DFT results

monoclinic CsSbCl₄ (P2/c) / G0W0@r2SCAN / computed Eg^G₀W₀ 5.50 eV
monoclinic Dy₃SbO₃ (C2/m) / G0W0@r2SCAN (remark: 4f levels left out) / computed Eg^G₀W₀ 1.38 eV
tetragonal AlZn₂AgTe₄ (I4̄2m) / G0W0@r2SCAN / computed Eg^G₀W₀ 2.31 eV
monoclinic mercury tungstate (HgWO₄) (C2/c) / G0W0@r2SCAN / computed Eg^G₀W₀ 4.08 eV
triclinic Sn₃In₄O₁₂ (P1̄) / G0W0@r2SCAN / computed Eg^G₀W₀ 3.14 eV [experiment: Sn3In4O12 (alloy, R-3): optical gap = 3.8 eV (film, UV absorption edge)]
monoclinic bismuth diselenide (BiSe₂) (C2/m) / G0W0@r2SCAN / computed Eg^G₀W₀ 1.08 eV
orthorhombic phosphorus oxynitride (PON) (I2₁2₁2₁), atoms: as cut / G0W0@r2SCAN / computed Eg^G₀W₀ 8.06 eV
rhombohedral InBi₃O₆ (R3̄) / G0W0@r2SCAN / computed Eg^G₀W₀ 3.57 eV
triclinic AlGa₇O₁₂ (P1̄) / G0W0@r2SCAN / computed Eg^G₀W₀ 5.24 eV
monoclinic SmKGeSe₄ (P2₁), against: water / G0W0@r2SCAN (remark: 4f levels left out) / computed Eg^G₀W₀ 3.16 eV [experiment: band gap = 2.2 eV]
rhombohedral YLa₃O₆ (R3̄) / G0W0@r2SCAN / computed Eg^G₀W₀ 6.13 eV
trigonal PbAs₂O₆ (P3̄1m) / G0W0@r2SCAN / computed Eg^G₀W₀ 4.67 eV
tetragonal Be₂TeSe (P4̄m2) / G0W0@r2SCAN / computed Eg^G₀W₀ 3.25 eV
cubic Y₃LaO₆ (Ia3̄) / G0W0@r2SCAN / computed Eg^G₀W₀ 5.95 eV
Nd3SbO7 (Cmcm) / G0W0@r2SCAN (remark: 4f levels left out) / computed Eg^G₀W₀ 5.15 eV
MgHgS2 (P-4m2) / G0W0@r2SCAN / computed Eg^G₀W₀ 2.46 eV
Cd2ZnS3 (Imm2) / G0W0@r2SCAN / computed Eg^G₀W₀ 2.62 eV
pseudobrookite TiSc₂O₅ / G0W0@r2SCAN / computed Eg^G₀W₀ 5.39 eV
tetragonal SnCa₃Se₄ (P4/mmm) / G0W0@r2SCAN / computed Eg^G₀W₀ 0.92 eV
tetragonal Zr₃GeO₈ (I4̄2m) / G0W0@r2SCAN / computed Eg^G₀W₀ 6.15 eV
cubic thallium magnesium fluoride (TlMgF₃) (Pm3̄m) / G0W0@r2SCAN / computed Eg^G₀W₀ 7.03 eV
monoclinic bismuth tungstate (Bi₂WO₆) (C2/m) / G0W0@r2SCAN / computed Eg^G₀W₀ 3.27 eV
Ge2SiSe6 (C2/c) / G0W0@r2SCAN / computed Eg^G₀W₀ 2.56 eV
rhombohedral arsenic telluride, against: water / G0W0@r2SCAN / computed Eg^G₀W₀ 0.41 eV [experiment: As2Te3 (amorphous): optical gap = 0.83 eV (300 K, liquid quenched)]
Li3VO4 (Pmn21) / G0W0@r2SCAN / computed Eg^G₀W₀ 6.99 eV [experiment: optical gap = 3.87 eV (single crystal, UV-visible transmission edge)]
chalcopyrite cadmium germanium phosphide / G0W0@r2SCAN / computed Eg^G₀W₀ 1.72 eV [experiment: band gap = 1.8 eV (0 K)]
Zn2SiO4-III (Pnma) / G0W0@r2SCAN / computed Eg^G₀W₀ 5.84 eV [experiment: Zn2SiO4 (willemite, R-3): band gap = 5.4 eV]
monoclinic ZnSbO₂Cl (P2₁/m), atoms: as cut / G0W0@r2SCAN / computed Eg^G₀W₀ 4.61 eV
orthorhombic Ag(C₅H₅N)(SCN) (P2₁2₁2₁), atoms: as cut / G0W0@r2SCAN / computed Eg^G₀W₀ 4.71 eV
In3AlO6 (R-3) / G0W0@r2SCAN / computed Eg^G₀W₀ 3.81 eV
tetragonal Ga₂TeSe₂ (I4₁md) / G0W0@r2SCAN / computed Eg^G₀W₀ 2.99 eV
Ca3Al3N5 (P-1) / G0W0@r2SCAN / computed Eg^G₀W₀ 4.34 eV